Calculated properties

compound & space group & system & functional & calculated direct band gap [eV] & lab value \\
\hline
SiGe (11$\bar{2}$0) & P3m1 & 4.0 Å film, hydrogen-capped & RPBE & 2.287 & - \\
ZrTiO$_4$ (010) & Pc & 14.9 Å film & HSE06 hybrid DFT & 4.726 & bulk ZrTiO4 (alloy, Pbcn): band gap 3.65 eV (diffuse reflectance at room temperature) \\
TaVO5 & P21/m & (010) surface, 9.3 Å film & HSEsol & 2.697 & - \\
InGa$_2$P$_2$As (100) & Imm2 & 4.0 Å film & HSE06@PBE & 2.524 & - \\
PtS$_2$ & P$\bar{3}$m1 & nanosheet, 2 layers & DFT-LDA & 1.128 & - \\
orthorhombic LaGaO$_3$ (001) & - & 11.0 Å film & PBE+D3 & 2.599 & bulk LaGaO3 (orthorhombic perovskite, Pnma): band gap 4.4 eV \\
hexagonal InGaO$_3$ (10$\bar{1}$0) & P6$_3$/mmc & 11.5 Å film & HSE06 hybrid DFT & 2.641 & bulk InGaO3 (β-Ga2O3 type, C2/m): band gap 3.3 eV (approximate) \\
GaAlSb$_2$ & Pmc2$_1$ & - & GLLB-SC & 0.808 & - \\
Rb$_2$SnF$_6$ & P$\bar{3}$m1 & - & PBE0@PBE & 8.282 & - \\
monoclinic GaTe & C2/m & sheet, 2 layers & DFT-LDA & 1.262 & GaTe (C2/m): band gap 1.67 eV (nanostructure, 4 layers, room-temperature photoluminescence peak) \\
GeP & C2/m & nanosheet, 2 layers & PBE+D3 & 1.020 & bulk GeP (C2/m): band gap 0.9 eV \\
Ga$_3$PAsSb (010) & Cm & 4.1 Å film & PBE0@PBE & 2.993 & - \\
quartz (SiO$_2$) & P3$_2$21 & (0001) surface, 7.3 Å film & GGA-PBEsol & 3.657 & bulk SiO2 (P42/mnm): optical gap 8.75 eV (single crystal, 290 K, optical absorption threshold) \\
BPC$_2$ (110) & P222$_1$ & 11.4 Å film & HSE06@PBE & 0.816 & - \\
Al$_2$NP (11$\bar{2}$0) & P3m1 & 8.7 Å film & PW91 & 1.119 & - \\
SiGe$_2$N$_4$ (010) & P2$_1$/m & 7.6 Å film & PBE0@PBE & 2.928 & - \\
MgCdSe$_2$ (110) & I$\bar{4}$2d & 4.2 Å film & PBE+D3(BJ) & 2.725 & - \\
PbCaO$_2$ (100) & Pmma & 4.9 Å film & PBE0@PBE & 3.778 & - \\
NaCuCl$_2$ (11$\bar{2}$0) & P3m1 & 4.1 Å film & HSE06 hybrid DFT & 3.630 & - \\
MgCd$_2$S$_2$Se (11$\bar{2}$0) & P3m1 & 8.4 Å film & GGA-PBE & 1.978 & - \\
CdHgSTe (11$\bar{2}$0) & P3m1 & 4.4 Å film & HSE06 hybrid DFT & 2.683 & - \\
ZrSSe & P$\bar{3}$m1 & nanosheet, 1 layer & HSE06 hybrid DFT & 2.050 & - \\
ZrAsBr & P3m1 & - & PW91 & 1.595 & - \\
MgAl2H8 & P-3m1 & sheet, 2 layers & r2SCAN meta-GGA & 5.567 & - \\
double perovskite MgLa$_2$TiO$_6$ & - & - & revPBE & 3.290 & - \\
sinoite (Si$_2$N$_2$O) & - & (110) surface, 14.1 Å film & GGA-PBE & 4.053 & - \\
Sr$_4$As$_2$O & I4/mmm & - & PBE+D4 & 1.323 & - \\
BiSbS$_3$ & R3m & - & HSE06 hybrid DFT & 0.818 & - \\
LaZnSbO & - & (100) surface slab, about 8 Å thick (on the ordered crystal's own axes) & HSE06 hybrid DFT & 1.226 & - \\
WMoSe4 & Pmma & sheet, 1 layer & optB88-vdW & 1.534 & bulk WMoSe4 (alloy, P63/mmc): smallest direct gap 1.56 eV (optical absorption at room temperature) \\
CsGaS$_2$-mC16 (001) & C2/c & 11.0 Å film & HSE06 hybrid DFT & 3.681 & - \\
GeO2 & - & (0001) film, about 10 Å thick, with Se for the outermost O & r2SCAN+D3(BJ) & 0.209 & - \\